Computed values

Crystal; Symmetry; Theory; Remark; Polycrystalline longitudinal elastic wave velocity vl [km s⁻¹]; Aggregate shear-wave velocity VS [km s⁻¹]; Debye temperature from elastic constants [K]; expt.
pyrite-type SiAs2; -; PET-OMAD-S (machine-learned potential); -; 5.384; 3.132; 392.8; -
BeZn3Cd2S4Se2; P1; PBEsol; -; 4.760; 2.434; 295.3; -
CsRbAu2H6; I-4m2; PBEsol; -; 2.131; 1.201; 156.6; -
YZrCu2; Fm-3m; PBEsol; -; 4.457; 2.050; 260.8; -
W2VMo3Cr2; I4mm; PBEsol; -; 6.058; 3.168; 436.5; -
Mn2FeZn; P4/mmm; PBEsol; -; 5.944; 3.317; 484.8; -
BaSrSi; F-43m; PBEsol; -; 3.398; 1.842; 181.5; -
Ca6ZrSe2S6; Fm-3m; PET-OMat-S (machine-learned potential); -; 5.504; 3.270; 366.8; -
SrCa3Te3S; Amm2; PBEsol; -; 4.282; 2.506; 266.2; -
PbZn3TeSe2S; Pm; PBEsol; -; 3.322; 1.605; 182.9; -
AlB3PNAs2; Cm; PBEsol; -; 7.974; 4.719; 668.9; -
NbFePtPd; I-4m2; PBEsol; -; 5.240; 2.703; 370.5; -
LaSc3S4; Pm-3m; PBEsol; -; 6.089; 3.252; 402.3; -
Hf3NiIr2Cu3Al3; Imm2; PBEsol; -; 4.448; 1.889; 259.5; -
Zn6Se2Te3S; P1; r2SCAN; -; 4.223; 2.293; 260.7; -
NbWV4; F-43m; MACE-MPA-0 (machine-learned potential); -; 6.174; 3.267; 442.7; -
MnCoRhSn; Pmmm; HSE06; doubtful: it relaxed to a cell whose proportions differ from the given one's by over 8%; 4.878; 2.631; 352.8; -
Y3Ag2AuCu3In3; Imm2; PBEsol; -; 3.923; 1.855; 232.7; -
In3BN4; P-43m; SevenNet-0 (machine-learned potential); -; 5.924; 3.036; 429.9; -
CsNa2SbSe2S2; Fmm2; PBEsol; -; 2.550; 1.307; 139.8; -
ordered Al0.75Ga0.25N; P-43m; r2SCAN; -; 9.656; 5.587; 839.1; -
Cu2InBTe3Se; P1; PBEsol; -; 4.056; 2.124; 245.7; -
Li3EuBi2S6; C2/m; PBEsol; -; 3.824; 2.137; 258.2; -
L12 TiAl3; -; r2SCAN; -; 8.017; 4.786; 633.2; TiAl3 (I4/mmm): Debye temperature = 681 K (single crystal, 295 K, from elastic constants, ultrasonic velocities)
Ta5NbC3; Cm; PBEsol; -; 5.841; 3.251; 451.4; -
K3Y2LuTe6; C2/m; PBEsol; -; 3.312; 1.925; 196.5; -
AgCuAl; Cc; PBEsol; -; 4.847; 2.246; 311.0; -
B4PAsSb2; Amm2; PBEsol; -; 7.034; 4.445; 590.1; -
CsRbAu2Te2Se4; C2; PBEsol; -; 2.160; 1.156; 122.3; -
Co2PtNi; I4/mmm; PBEsol; -; 5.481; 2.950; 431.8; -
CsNaK4I6; C2/m; r2SCAN; -; 2.471; 1.368; 127.5; -
La2Pt3Si; Pmm2; PBEsol; -; 3.615; 1.522; 183.9; -